Calculated properties

C16H20Br4CdN6O8 (P-1) by r²SCAN+rVV10 shifted to the HSE06 gap -> absorption threshold for vertical transitions at α = 1 μm⁻¹ 5.04 eV, calculated absorption threshold measured from the band-gap energy 0.21 eV, absorption threshold for vertical transitions at α = 10 μm⁻¹ 5.08 eV, optical absorption coefficient for vertical transitions at a wavelength of 589 nm 0.00 per μm, ideal solar cell efficiency η (thickness L = 0.5 μm, direct absorption) 0.0 %
cadmium telluride (P6422) by r²SCAN+rVV10 shifted to the HSE06 gap -> ordinary-ray index of refraction at a wavelength of 589 nm 3.41, refractive index at 589 nm for light polarized along c 3.71 [experimental value: CdTe (F-43m): refractive index 2.7 (at 3000 nm), refractive index 2.75 (below the absorption edge)]
skutterudite PrRu4Sb12 by r²SCAN -> absorption cross section per unit volume of a small sphere in water from 400 to 700 nm 7.3 μm²/μm³, absorption cross section per unit volume of a small sphere in water from 700 to 1350 nm 2.4 μm²/μm³
copper bismuth oxide (I4/mmm) by r²SCAN -> atomic volume 13.7 Å3/atom [experimental value: Bi2CuO4 (P4/ncc): volume 15.03 Å³/atom (290 K, diffraction)]
Ag2GaSbTe4 (Fmm2) by r²SCAN+rVV10 -> bandgap calculated with spin–orbit coupling (SOC) 0.00 eV
PaNpVO6 (P-31c) by r²SCAN -> electron effective mass mn* (density of states) 1.8 m0, conduction-band effective DOS at room temperature 5.8e+19 cm⁻³, separation between the lowest conduction band and the next one of the same spin 0.09 eV, energy of the opposite-spin conduction band minimum above the CBM 0.97 eV, effective mass of holes 3.6 m0, density-of-states mass md* for holes 3.3 m0
La2MgGa (Cmcm) by r²SCAN -> Drude plasma frequency 2.80 eV, r.m.s. Fermi speed 3.39 ×10⁵ m/s, resistivity–mean free path product (ρλ) 22.3 ×10⁻¹⁶ Ω m², minimum plasma energy ħω_p 1.96 eV, maximum Drude plasma frequency 3.24 eV, product of resistivity and electron mean free path along the most favourable axis 17.0 ×10⁻¹⁶ Ω m²
LaYCoCu (Amm2) by r²SCAN -> μ_La -0.15 μB, μ_Y -0.15 μB, μ_Co 1.40 μB